Crystal & Symmetry & Case & Functional & Remark & Result & experimental value \\
\hline
rhombohedral Mn₂CrSbO₆ & No. 146 & - & r2SCAN+U & - & V/N 11.3 Å^3/atom & Mn2CrSbO6 (P21/c): volume = 10.63 Å³/atom (300 K, diffraction) \\
hexagonal BaBe₃O₄ & No. 190 & - & r²SCAN & - & density 4.39 g/cc; energy above the convex hull of competing phases 9 meV/atom; E_coh 6.04 eV per atom & - \\
orthorhombic RbSc₂F₇ & No. 65 & - & r2SCAN+rVV10 & - & net magnetization 0.00 μB per atom & - \\
monoclinic Ba₂Ti₃O₈ & No. 12 & - & r2SCAN+U & - & calculated min. direct gap 3.29 eV & - \\
tetragonal MgMn₂S₄ & No. 141 & (103) surface plane & r²SCAN & may be polar & surface energy 0.55 J m-2 & - \\
α-rubidium azide & - & - & HSE06 & - & calculated min. direct gap 5.60 eV; calculated fundamental gap including spin–orbit effects 5.60 eV & - \\
tetragonal Sr₂AlO₃F & No. 129 & - & G0W0 from r2SCAN, before the exciton & - & one-shot GW bandgap before subtracting the exciton binding energy 6.20 eV & - \\
trigonal ordered Mg₀.₅Cd₀.₅Se₀.₅S₀.₅ & No. 156 & - & r2SCAN+rVV10 & - & V/N 25.4 Å^3/atom & - \\
monoclinic Li₂ZnGeO₄ (lithium zinc orthogermanate) & No. 7 & - & r²SCAN & - & E_f -2.04 eV per atom & - \\
orthorhombic Ba₁₀Gd₃Y₂Cu₁₅O₃₅ & No. 47 & - & r²SCAN & - & K_0 127 GPa & - \\
Ca3V2O8 & C2/m & (201) surface & r²SCAN & - & surface energy 0.71 J m-2 & - \\
rhombohedral ZnSnF₆ (zinc hexafluorostannate) & No. 148 & (011̄2) surface plane & r2SCAN+rVV10 & may be polar & surface energy 1.86 J m-2 & - \\
tetragonal Cu₂BeI₄ & No. 121 & - & HSE06 & - & calculated electronic band gap 3.78 eV & - \\
monoclinic Ba₂CaP₂ & No. 14 & - & r2SCAN+rVV10 & - & net magnetization 0.00 μB per atom & - \\
monoclinic Sr₂(O₂)F₂ & No. 12 & - & HSE06+D3 & - & V/N 15.1 Å^3/atom & - \\
WMo3Se8 & P-6m2 & - & r2SCAN+rVV10 & - & V/N 20.6 Å^3/atom & - \\